Calculated properties

r2SCAN+D4 run on monoclinic gallium monochloride (GaCl) (C2/m), isolated sheet, thickness 1 layer finished: reciprocal of the direction-averaged inverse hole effective mass = 0.118 m_0
PET-OMat-S (machine-learned potential) run on cubic AgCd3Ca4 (Im-3m) finished: VRH shear modulus G = 15.66 GPa, polycrystalline Young's modulus (Hill) = 40.10 GPa, Γ-point frequency of the computational cell's topmost phonon branch = 177.5 1/cm, alloy formation enthalpy from the Pm-3m parent compounds CaAg and CaCd = 10.60 meV/atom, ν_VRH = 0.280, polycrystalline P-wave velocity = 3.375 km/s
rev-vdW-DF2 run on monoclinic Mo2V6Nb(001) surface (C2/m), thickness t = 8.7 Å finished: DOS near E_F (about ±0.2 eV) = 1.413 states/eV per atom
HSE06 hybrid DFT run on hexagonal In2ZnMg6(10-10) surface (P-62m), thickness t = 14.0 Å (remark: doubtful: it includes the strain energy of another functional's geometry) finished: γ_surf = 0.66 J/m²
DFT (PBEsol) run on monoclinic Ge3SSeTe(010) surface (Cm), thickness t = 7.9 Å finished: average nearest-neighbour interatomic distance = 2.543 angstrom, height difference between the highest and lowest nuclei in the film = 6.367 angstrom, shortest interatomic contact = 2.410 angstrom
DFT (PBEsol) run on monoclinic Sn5Si3Ge8 (Pm), P incorporated on the Ge sublattice (site 2 of 8), P doping level: 12.5% finished: calculated ε(lowest unoccupied) − ε(highest occupied) = 0.000 eV
DFT (PBEsol) run on rhombohedral Al2V5C3 (R-3m), neutral Al vacancy, 40-atom host supercell finished: DOS near E_F (about ±0.4 eV) = 0.568 states/eV per atom
r2SCAN meta-GGA run on tetragonal Bi2GaBa7O2(001) surface (I4/mmm), thickness t = 14.4 Å finished: DOS near E_F (about ±0.2 eV) = 0.600 states/eV per atom
DFT (PBEsol) run on triclinic Y6Si2AsTe3 (P-1), neutral Te vacancy (site 2 of 2), 36-atom host supercell finished: DOS near E_F (about ±0.4 eV) = 0.322 states/eV per atom
DFT (PBEsol) run on orthorhombic Pt2La3Ca(110) surface (Pmc2_1), thickness t = 4.3 Å finished: γ_surf = 0.77 J/m²
DFT (PBEsol) run on monoclinic Co2La4Mg3(110) surface (P2/m), thickness t = 9.9 Å finished: work function φ = 2.93 eV
r2SCAN meta-GGA run on Zr2PdGe2 (P4/mbm), (100) surface, 6.6 Å film (remark: doubtful: the average over energy may be far from the value at the Fermi level itself, and can even change the other way) finished: DOS near E_F (about ±0.2 eV) = 0.528 states/eV per atom
r2SCAN+rVV10 run on alpha-molybdenum(VI) oxide finished: a-axis length = 13.77 angstrom, lattice parameter b = 3.677 angstrom, cell parameter along the c axis = 3.906 angstrom; vs lab value: a = 3.958, b = 13.864, c = 3.698 Å (orthorhombic layered alpha, powder XRD, on the paper's own axes)
DFT (PBEsol) run on orthorhombic AlPd2Sr(010) surface (Pmmn), thickness t = 3.4 Å finished: γ_surf = 1.36 J/m²
HISS run on orthorhombic RhNb (Pmma) finished: DOS near E_F (about ±0.4 eV) = 0.665 states/eV per atom
r2SCAN meta-GGA run on VRuCoPt (Pmmm), neutral Ru-on-V antisite, 32-atom cell finished: DOS near E_F (about ±0.4 eV) = 0.878 states/eV per atom
HSE06 hybrid DFT run on CoTe (P4/nmm) finished: DOS near E_F (about ±0.4 eV) = 0.581 states/eV per atom
BEEF-vdW run on rhombohedral CuRuW2Nb4 (R-3m), Ta incorporated on the W sublattice, 1 in every 8 substituted finished: DOS near E_F (about ±0.4 eV) = 0.623 states/eV per atom
HSE06 hybrid DFT run on α-calcium fluoride, Zr incorporated on the Ca sublattice, 1 in every 8 substituted finished: calculated largest spacing between adjacent energy levels near the Fermi level = 7.381 eV, calculated ε(lowest unoccupied) − ε(highest occupied) = 1.812 eV, net spin magnetisation per cell = 2 μ_B, maximum atom-resolved spin moment = 1.414 μ_B; vs lab value: undoped CaF2 (Fm-3m): band gap 11.92 eV
HISS run on In5As2Sb3 (R-3m), (11-20) surface, 8.2 Å film finished: calculated E_gap = 0.00 eV; vs lab value: bulk InAs0.4Sb0.6 (alloy, F-43m): optical gap 0.1 eV (298 K, approximate composition of gap minimum; may be raised by Moss-Burstein shift, optical absorption)
DFT (PBEsol) run on YCu3Ga2 (P6/mmm), Sn substituting for Ga, 1 in 12 finished: DOS near E_F (about ±0.4 eV) = 0.464 states/eV per atom
DFT (PBEsol) run on orthorhombic table salt (NaCl) (Immm), Se incorporated on the Cl sublattice, doped at 1 in 16, biaxially strained by +0.75% in the (110) plane finished: net spin magnetisation per cell = 0.998 μ_B, maximum atom-resolved spin moment = 0.481 μ_B
HSE06 hybrid DFT run on Ti3AuH3 (Pm-3n), Ga substituting for Au, 1 in 4 finished: DOS near E_F (about ±0.4 eV) = 0.314 states/eV per atom
MACE-MPA-0+D3(BJ) (machine-learned potential) run on trigonal GaIn5TeSe5 (P3m1), neutral H interstitial, 36-atom simulation cell, with respect to the elemental phases finished: formation energy = 0.73 eV
PET-OMat-S (machine-learned potential) run on orthorhombic Al2CuAu6 (Fmmm) finished: mean atomic volume = 16.5 Å3/atom
r2SCAN meta-GGA run on monoclinic InScGe2O7 (C2), Ca incorporated on the Sc sublattice, 1 in every 4 substituted finished: a-axis length = 6.684 angstrom, lattice parameter b = 8.822 angstrom, cell parameter along the c axis = 4.907 angstrom, average distance from the dopant site to its 6 nearest neighbors = 2.389 angstrom, change in average atomic volume = 1.133 %
HSE06 hybrid DFT run on rhombohedral CsO3Br(11-20) surface (R3m), thickness t = 16.1 Å finished: calculated minimum direct band gap = 6.035 eV
HSE06 hybrid DFT run on tetragonal ZnCoRhTa (I-4m2) finished: DOS near E_F (about ±0.4 eV) = 0.262 states/eV per atom
r2SCAN+D3(BJ)-ATM run on tetragonal AlCu3Ti4 (P4mm), neutral Ti vacancy (site 3 of 4), 32-atom simulation cell, with respect to the elemental phases finished: formation energy = 2.99 eV
mBEEF run on trigonal Zn2CdSTe2 (P3m1) finished: electron effective mass m* = 0.14 m_0
HSE06 hybrid DFT run on tetragonal ZrSiSe4 (I4_1/a) finished: a-axis length = 6.157 angstrom, cell parameter along the c axis = 13.86 angstrom, density = 5.501 g/cm3, average nearest-neighbour interatomic distance = 2.378 angstrom, average distance from Zr to its 8 nearest neighbors = 2.810 angstrom
DFT-LDA run on rhombohedral SnCr4Se8 (R-3m), neutral Cr vacancy (site 1 of 2), 26-atom host supercell finished: DOS near E_F (about ±0.4 eV) = 0.493 states/eV per atom, spin polarisation of the electronic states near the Fermi level = 48.69 %, net spin magnetisation per cell = 15.57 μ_B, maximum atom-resolved spin moment = 3.036 μ_B